Simulation summary

BaBF4I (F-43m) | PET-MAD-S 1.6 (machine-learned potential) | volume per atom: 19 Å³ per atom
NiPd2Mn (No. 25), +5.4% shear strain between [100] and [010] | GGA-PBEsol (remark: doubtful) | shortest center-to-vertex distance in the Mn coordination polyhedron: 2.535 Å
WAs (I41md) | SCAN | DOS within ~0.2 eV of EF: 0.577 states/eV per atom | Fermi velocity averaged over the Fermi surface: 4.398 10⁵ m/s
Ga4TeSe2S (No. 156), -4.5% biaxial strain in the (0001) plane | DFT-LDA | E_strain: 38.60 meV atom⁻¹ | average of the two in-plane principal stresses (tension taken as positive): -6.047 GPa
SnSi2O6 (C2/c) | HSE06@PBE | calculated energy gap: 5.2 eV
Sn2Ge3Si3 (No. 8), +1.6% uniaxial strain along [001], other dimensions held | r²SCAN+rVV10 | E_strain: 2.295 meV atom⁻¹ | stress along the uniaxial loading direction (positive for tension): 1.968 GPa
Ga2CuAgSe4 (No. 82) | GGA-PBE (remark: doubtful: the gap is so narrow that the bands may be crossed or inverted) | calculated lowest direct band-gap energy E_dir: 0.022 eV
orthorhombic La-123 | GGA-PBEsol | E_form: -1.9 eV atom⁻¹
AsNbS4 (I-4) | r²SCAN+D3(BJ) | conduction-band effective mass: 0.73 m_0
Sn2CaSrO6 (No. 225), at 7.5 GPa | PBE+D3 | hole eff. mass (directional harmonic avg.): 1.014 m_0
Ge4S2SeTe (Pm), +1% biaxial strain in the (001) plane | rev-vdW-DF2 | hole eff. mass (directional harmonic avg.): 0.838 m_0 | E_strain: 1.220 meV atom⁻¹ | average of the two in-plane principal stresses (tension taken as positive): 0.846 GPa
C40 vanadium disilicide, -4.5% uniaxial strain along [11-20], other dimensions held | GGA-PBE | DOS within ~0.2 eV of EF: 0.579 states/eV per atom | E_strain: 33.46 meV atom⁻¹ | stress along the uniaxial loading direction (positive for tension): -19.73 GPa
Cd4Se3Te (Cm) | DFT-LDA | E_form: -0.5 eV atom⁻¹
Ag2Li (No. 189) | MACE-MPA-0 (machine-learned potential) | elastic stiffness coefficient c44: 17.77 GPa
cassiterite (tin dioxide), -0.8% biaxial strain in the (001) plane | revTPSS | volume per atom: 12 Å³ per atom [measured: unstrained SnO2 (P42/mnm): volume = 11.92 Å³/atom (diffraction)]
Ge2CO2 (No. 119), +0.5% biaxial strain in the (001) plane | PBE+D3(BJ) (remark: without LO-TO splitting) | ω_max(Γ): 767 cm⁻¹